DFT results

crystal  space group  system  functional  remark  result  lab value
h-BN  P63/mmc  -  r2SCAN+rVV10  without LO-TO splitting  highest zone-center phonon frequency 1362 cm⁻¹  highest zone-centre phonon = 1367 cm⁻¹ (hexagonal, AA' stacking, infrared spectroscopy)
orthorhombic intermetallic RuRhAl  Cmcm  lattice fixed to that of RuCoAl  DFT (PBEsol)  -  density of states within about 0.2 eV of the Fermi level 1.013 states/eV per atom  -
Zn2HgBeMg2S6  C2, no. 5  -  DFT-LDA  doubtful: it includes the strain energy of another functional's geometry  formation energy -1.02 eV per atom  -
monoclinic MgSnP$_2$O$_8$  C2/m  -  HSE06+BSE  -  binding energy of the lowest direct exciton 0.816 eV; refractive index at 589 nm with excitons 1.746  -
tetragonal potassium lithium magnesium arsenide (KLiMg$_2$As$_2$)  P4mm  -  r2SCAN+D3(BJ)  doubtful: it includes the strain energy of another functional's geometry  formation energy -0.76 eV per atom  -
tetragonal intermetallic LaAgIn$_5$  P4/mmm  -  hybrid DFT (HSE06)  -  bulk modulus 53 GPa  -
SrPtZn  P-6m2  -  DFT (r2SCAN)  -  resistivity at 300 K 11.2 μΩ cm  -
trigonal cadmium aluminum selenide (Cd$_2$Al$_2$Se$_5$)  P$\bar{3}$m1  -  rVV10  -  formation energy -0.66 eV per atom  -
Be4CdZn3Te8  P3m1  -  PET-MAD-S 1.6 (machine-learned potential)  -  shear modulus (Hill average) 27.21 GPa; Young's modulus (Hill average) 68.85 GPa; elastic constant C11 83.96 GPa; elastic constant C12 32.17 GPa; elastic constant C13 24.17 GPa; elastic constant C33 112.2 GPa  -
orthorhombic CoTeI  Pmmn  -  vdW-DF2  -  volume 30.3 Å³ per atom  -
AgPN2  I-42d  at 12 GPa  DFT (r2SCAN)  -  lowest optical phonon at the zone centre (negative if imaginary) 105.1 cm⁻¹; mean electronic relative permittivity 5.490; long-wavelength refractive index (mean over directions) 2.343; birefringence (extraordinary less ordinary index) -0.062  -
InGa3N4  P-4m2  +0.75% uniaxial strain along [100]  DFT (PBEsol)  -  volume 12.3 Å³ per atom  -
ScAgO2  P63/mmc  at 16 GPa  evGW0@r2SCAN  -  calculated band gap 3.96 eV  ScAgO2 (R-3m) at ambient pressure: optical gap = 3.8 eV (powder, diffuse reflectance)
NaAlPoTe  Ima2  -  r2SCAN+D3(BJ)-ATM  -  calculated band gap 1.49 eV  -
trigonal InGa$_3$Te$_2$S$_2$  P3m1  [1$\bar{1}$00]–[11$\bar{2}$0] shear strain: +3.38%  r2SCAN+D3(BJ)  without LO-TO splitting  highest zone-center phonon frequency 304 cm⁻¹  -
tetragonal intermetallic ScHfAu$_2$  I4/mmm  lattice fixed to that of ScHfIr$_2$  HISS+SOC  -  calculated band gap 0.00 eV  -
monoclinic Al$_4$Si$_4$As$_3$P  Cm  -  evGW0@r2SCAN  -  calculated band gap 1.61 eV  -
tetragonal Hf$_3$Pt$_3$Ge$_2$C  I$\bar{4}$m2  lattice fixed to that of Ti$_3$Pt$_3$Ge$_2$C  DFT (r2SCAN)  -  lowest optical phonon at the zone centre (negative if imaginary) 47.75 cm⁻¹  -
PdNi2Ge4  R-3m  +3% biaxial strain in the (0001) plane  GAM  -  density of states within about 0.2 eV of the Fermi level 0.390 states/eV per atom; energy relative to the unstrained cell 16.32 meV/atom; mean in-plane stress, positive in tension 5.316 GPa  -
AgNi5  Pmmm  on the lattice of AgCu5  HSEsol  -  calculated band gap 0.00 eV  -
rocksalt SrO  -  external pressure of 16 GPa  GW (G₀W₀@LDA)  -  calculated smallest direct gap 5.239 eV  SrO (Fm-3m): smallest direct gap = 5.79 eV (at X, at an unstated temperature, by optical measurements, on a single crystal)
orthorhombic intermetallic CaLaNiCu  Amm2  -4.5% strain along [001], no Poisson relaxation  DFT (r2SCAN)  -  calculated band gap 0.00 eV  -
cubic molybdenum arsenide (Mo$_3$As)  Pm$\bar{3}$n  lattice fixed to that of Nb$_3$As  DFT (r2SCAN)  -  calculated band gap 0.00 eV  -
orthorhombic lanthanum aluminum silicide (La$_2$AlSi$_2$)  Immm  -  hybrid DFT (HSE06)  -  density of states within about 0.2 eV of the Fermi level 0.528 states/eV per atom  -
Sr2ZnIn3  Cm  -  TPSS  doubtful: it includes the strain energy of another functional's geometry  formation energy -0.40 eV per atom  -
tetragonal Cs$_2$PbCl$_2$At$_2$  I4/mmm  +2% strain along [110], no Poisson relaxation  DFT (r2SCAN)  -  lowest optical phonon at the zone centre (negative if imaginary) 21.01 cm⁻¹; mean electronic relative permittivity 3.609; long-wavelength refractive index (mean over directions) 1.900  -
Lu3HfPd4  Cm  +1.6% uniaxial strain along [001]  vdW-DF-cx  -  calculated band gap 0.00 eV  -
tetragonal calcium indium aluminum telluride (CaInAlTe$_4$)  P4/nbm  -  WC  -  calculated band gap 0.48 eV  -
orthorhombic iron nickel silicide (FeNiSi$_8$)  Cmmm  -  hybrid DFT (HSE06)  -  lowest optical phonon at the zone centre (negative if imaginary) 62.74 cm⁻¹  -
hexagonal LaTeCl  P6$_3$mc  -  rev-vdW-DF2  -  bulk modulus 43 GPa  -
tetragonal platinum silicide (Pt$_2$Si)  I4/mmm  -  hybrid DFT (HSE06)  -  density of states within about 0.2 eV of the Fermi level 0.208 states/eV per atom; mean Fermi velocity 12.47 10⁵ m/s  -
monoclinic rubidium lithium cadmium oxide (RbLiCd$_3$O$_4$)  Cm  uniaxial strain ε = -0.5% along [010]  evGW0@r2SCAN  -  calculated smallest direct gap 1.993 eV  -